DFT results

HfGeO4 (P-4m2) was studied in SCAN (remark: doubtful), where its harmonic average of the effective mass of holes over crystal directions equals 1.626 m0. When HgS (cinnabar, P3121) is measured, the density is 8.1 g/cm³. Within DFT-PBEsol, HgS (P6_3mc) is found to have an a of 4.165 Å, a c of 20.39 Å, a ρ of 7.565 g/cm³, an average nearest-neighbor distance ⟨d_NN⟩ of 2.549 Å, a shortest bond length from Hg to its first coordination sphere of 2.549 Å and a longest Hg–neighbour distance in the first coordination sphere of 2.556 Å. GaAl3P3As (Cm) (biaxial ε_∥ = -1%, (001) plane) was studied in PET-MAD-S 1.6+D3(BJ) (machine-learned potential), where its V/N equals 20.5 A^3/atom. Within Stillinger-Weber (force field), Cd2Zn2S3Se (R3m) (remark: without LO-TO splitting) is found to have a highest-frequency Γ mode without LO–TO splitting of 447 cm-1. SnCdSeTe (Pmm2) was studied in DFT-r2SCAN, where its density of states within about 0.2 eV of the Fermi energy equals 0.113 states/eV per atom. Nd2HgSiO6 (P4/mmm) was studied in MACE-MPA-0 (machine-learned potential), where its V/N equals 13.1 A^3/atom. Within WC, GaScO3 (P3m1) is found to have a V/N of 10.8 A^3/atom. Experiment gives PbHfO3 (perovskite, Pbam) a band gap of 3.4 eV (optical measurement). Within revPBE, cubic perovskite PbHfO3 is found to have a theoretical minimum direct band gap of 2.581 eV. GaAlPSb (R3m) (+3% biaxial strain in the (10-10) plane, other dimensions held) was studied in DFT-PBEsol (remark: doubtful: the gap is so narrow that the bands may be crossed or inverted), where its theoretical minimum direct band gap equals 0.075 eV. ordered InSe0.75S0.25 (P3m1) was studied in DFT (LDA) (remark: doubtful: it includes the strain energy of another functional's geometry), where its ΔH_f equals -0.49 eV/atom. Within optB88-vdW, Ga3As2Sb (C222_1) (remark: doubtful: it includes the strain energy of another functional's geometry) is found to have a ΔH_f of -0.25 eV/atom. Within DFT-PBE, YSc2InN4 (I4/mmm) (-1.6% [110] uniaxial strain) is found to have a ⟨ε_⊥⟩ of 0.362 %. PbSi4CGe4 (Imm2) (biaxial ε_∥ = +2%, (001) plane) was studied in DFT-PBE, where its density of states within about 0.2 eV of the Fermi energy equals 0.107 states/eV per atom, its total energy per atom referenced to zero strain equals 6.539 meV per atom and its ⟨σ_∥⟩ (tension positive) equals 2.484 GPa. Within DFT (LDA), RuNiSi4 (P4/mmm) is found to have a density of states within about 0.2 eV of the Fermi energy of 0.334 states/eV per atom. Within GW (G₀W₀@LDA), tetragonal PbTiO3 (P4mm) (+4.5% [110] uniaxial strain) is found to have a theoretical minimum direct band gap of 3.144 eV. MgZnGaAl3O8 (R3m) (biaxial ε_∥ = -1.6%, (0001) plane) was studied in PET-OMat-S (machine-learned potential), where its total energy per atom referenced to zero strain equals 6.505 meV per atom and its ⟨σ_∥⟩ (tension positive) equals -6.619 GPa.